At the DFT-LDA level, Bi2STeF2 [P3m1] shows an electron band mass of 0.41 m0.

According to optB88-vdW, BaSrSc2Te6 [Cm] (remark: doubtful) has a direction-averaged hole mass mh (harmonic mean) of 0.617 m0.

At the HISS level, SnPbGe2 [P3m1] shows a N(E) within ~0.4 eV of EF of 0.042 states/eV per atom.

According to GGA-PBEsol, Pt5Au [P4/mmm] has a ρab (phonon-limited, 300 K) of 11.32 μΩ-cm, a 300 K lattice-scattering resistivity along c of 14.99 μΩ-cm, an electron-phonon interaction constant lambda of 0.458 and an average distance an electron travels between collisions at 300 K of 6.609 nm.

At the r²SCAN level, Sr2GaTaO6 [I4/m] shows a calculated density of 7.070 g cm⁻³, an average nearest-neighbour interatomic distance of 2.111 Å, a lattice constant a of 5.561 Å, a lattice parameter c of 7.927 Å and an average nearest-neighbor distance at the 6-coordinate Ta site of 1.979 Å. Experimentally, it has a = 5.577 Å (X-ray powder diffraction).

At the PET-MAD-S 1.6 (machine-learned potential) level, TaNbCuAl3 [R3m] (+2% uniaxial strain along [1-100], other dimensions held) (remark: without LO-TO splitting) shows a highest-frequency Γ mode without LO–TO splitting of 522 1/cm.

According to AK13, KCoO2 [P4/nmm] (-2% biaxial strain in the (001) plane) (remark: not the ground state) has a maximum spin magnetic moment on a single atom of 2.932 Bohr magnetons.

According to HISS, Cs2SnHgBr6 [R-3] has a calculated VBM–CBM gap of 1.11 eV.